DFT results

compound; space group; system; functional; remark; result; measured
ordered Sc0.25Al0.75N; Pm-3m; neutral Sc antisite on the Al site, calculated in a cell of 32 atoms; hybrid DFT (HSE06); -; "theoretical widest gap near the Fermi level 2.699 eV; theoretical gap between filled and empty levels 2.699 eV"; -
InGaAlP3; P3m1; Si substituting for Al (site 1 of 2), 1 in 6; DFT-PBEsol; -; "theoretical widest gap near the Fermi level 0.955 eV; theoretical gap between filled and empty levels 0.000 eV"; -
TaNbO5; Pm; -; HSEsol; -; "theoretical widest gap near the Fermi level 3.091 eV; theoretical gap between filled and empty levels 3.091 eV"; -
Cd9TeSe8; Cm; closely spaced dopants; DFT-PBE; -; "theoretical widest gap near the Fermi level 0.453 eV; theoretical gap between filled and empty levels 0.453 eV"; -
ordered WSe1.75Te0.25; P3m1; -; DFT-PBE; -; "theoretical widest gap near the Fermi level 0.680 eV; theoretical gap between filled and empty levels 0.680 eV"; -
Cd5Zn2SSe6; R3m; neutral Cd-site vacancy (site 5 of 5), calculated in a cell of 42 atoms; DFT-PBE; -; "theoretical widest gap near the Fermi level 0.518 eV; theoretical gap between filled and empty levels 0.000 eV"; -
rock-salt PbSe; Fm-3m; neutral Pb vacancy, 32-atom cell; hybrid DFT (HSE06); -; "theoretical widest gap near the Fermi level 0.799 eV; theoretical gap between filled and empty levels 0.000 eV; net spin moment of the cell 2 μB; largest spin moment on one atom 0.102 μB"; undoped PbSe (Fm-3m): band gap 0.28 eV (300 K)
defect chalcopyrite CdGa2Te4; I-4; -; PBE+D3(BJ); -; "theoretical widest gap near the Fermi level 1.185 eV; theoretical gap between filled and empty levels 1.185 eV"; -
ordered Ge0.25Si0.75; R3m; neutral Si-site vacancy (next to 4 Si), calculated in a cell of 28 atoms; DFT (LDA); -; "theoretical widest gap near the Fermi level 0.270 eV; theoretical gap between filled and empty levels 0.000 eV"; -
antifluorite Li2Se; -; As dopant on a Se site, sublattice concentration 1/16; BLYP; -; "theoretical widest gap near the Fermi level 2.943 eV; theoretical gap between filled and empty levels 0.000 eV"; -
ordered Mg2Ge0.5Si0.5O4; P3m1; neutral O-site vacancy (site 4 of 4), calculated in a cell of 28 atoms; HSE06@PBE; -; "theoretical widest gap near the Fermi level 4.164 eV; theoretical gap between filled and empty levels 4.164 eV"; -
Ga2AlN3; R3; Si dopant on a Ga site (site 2 of 2), sublattice concentration 1/16; DFT (LDA); -; "theoretical widest gap near the Fermi level 2.492 eV; theoretical gap between filled and empty levels 0.000 eV"; Ga2AlN3 (alloy, P63mc): band gap 4.09 eV (film, photoluminescence peak)
Li5CuO2S; P4/mmm; neutral S antisite on the Cu site, calculated in a cell of 36 atoms; RPBE+D3; -; "theoretical widest gap near the Fermi level 2.567 eV; theoretical gap between filled and empty levels 0.000 eV"; -
Al6C3N2; R-3m; Si dopant on a N site, sublattice concentration 1/6; hybrid DFT (HSE06); doubtful; "theoretical widest gap near the Fermi level 0.679 eV; net spin moment of the cell 0.997 μB"; -
ordered W0.5Mo0.5S2; -; neutral W antisite on the Mo site in a sheet, calculated in a cell of 36 atoms; DFT-PBE; -; "theoretical widest gap near the Fermi level 1.685 eV; theoretical gap between filled and empty levels 1.685 eV"; -
GaAlBAs3; P3m1; -; DFT (LDA); -; "theoretical widest gap near the Fermi level 0.285 eV; theoretical gap between filled and empty levels 0.285 eV"; -
ordered ZnSn0.5Ge0.5N2; Pc; neutral Zn-site vacancy (site 2 of 2), calculated in a cell of 32 atoms; HSEsol; -; "theoretical widest gap near the Fermi level 0.873 eV; theoretical gap between filled and empty levels 0.221 eV; net spin moment of the cell 2 μB; largest spin moment on one atom 0.497 μB"; -
SrTiO3; P4mm; Fe substituting for Ti, under -0.8% of biaxial strain in the (001) plane, 12.5% Fe; DFT (r2SCAN); doubtful; theoretical widest gap near the Fermi level 0.572 eV; undoped SrTiO3 (perovskite, Pm-3m): band gap 3.3 eV
Ga2AlP3; Cm; -; DFT (r2SCAN); -; "theoretical widest gap near the Fermi level 1.911 eV; theoretical gap between filled and empty levels 1.911 eV"; -
willemite-II Si3N4; -; C dopant on a N site, sublattice concentration 1/16; HSE06@PBE; -; "theoretical widest gap near the Fermi level 2.427 eV; theoretical gap between filled and empty levels 2.242 eV; net spin moment of the cell 1 μB; largest spin moment on one atom 0.220 μB"; undoped Si3N4 (amorphous): band gap 5.0 eV (approximate value)
ScAlO3; R3c; Pb dopant on an Al site, with 25% lead; DFT (r2SCAN); -; "theoretical widest gap near the Fermi level 2.590 eV; theoretical gap between filled and empty levels 0.369 eV"; -
GeSi2N4; Pm; C dopant on a N site (site 2 of 8), with 6.25% carbon; WC; -; "theoretical widest gap near the Fermi level 1.915 eV; theoretical gap between filled and empty levels 0.375 eV"; -
ordered MoS1.5Se0.5; P-1; -; HSE06@PBE; -; "theoretical widest gap near the Fermi level 1.197 eV; theoretical gap between filled and empty levels 1.197 eV"; MoS1.5Se0.5 (alloy, P63/mmc): optical gap 1.79 eV (1 layer, photoluminescence)
RbAu3Se2; P-3m1; Sb dopant on a Se site, sublattice concentration 1/12; DFT-PBE; -; "theoretical widest gap near the Fermi level 1.377 eV; theoretical gap between filled and empty levels 0.000 eV"; -